Simulation summary

PBE predicts that TaVO₅ (P2/m, no. 10) has a volume of 13.1 Å³ per atom. As measured, TaVO5 (Pnma) has a volume of 16.19 Å³/atom (diffraction).
RPBE predicts that NbZrSi₄ (F222, no. 22) (at 2.5 GPa) has a calculated band gap of 0.00 eV.
SevenNet-l3i5+D3(BJ) (machine-learned potential) predicts that Ba₂ZrHfO₆ (P4/mmm, no. 123) (remark: without LO-TO splitting) has a top optical phonon of 714 cm⁻¹.
WC gives FeCoB₂ (Pmn2₁, no. 31) (remark: doubtful: it includes the strain energy of another functional's geometry) an energy of formation of -0.40 eV per atom.
PET-MAD-S 1.6 (machine-learned potential) predicts that Al₄SbPAs₂ (Pm, no. 6) (+0.75% uniaxial strain along [001]) has a lowest optical phonon at the zone centre (negative if imaginary) of 59.27 cm⁻¹.
PBE predicts that CsLiZnF₄ (P4/mmm, no. 123) (at 4 GPa) has a mean electron mass of 0.54 electron masses.
PBE predicts that wurtzite CdSe (P63mc) (+1% uniaxial strain along [0001]) has an energy relative to the unstrained cell of 0.500 meV/atom and a uniaxial stress, positive in tension of 0.555 GPa.
MACE-MPA-0 (machine-learned potential) predicts that FePdNiPt (P4/mmm, no. 123) (+2.4% biaxial strain in the (001) plane) has an energy relative to the unstrained cell of 10.65 meV/atom and a mean in-plane stress, positive in tension of 4.824 GPa.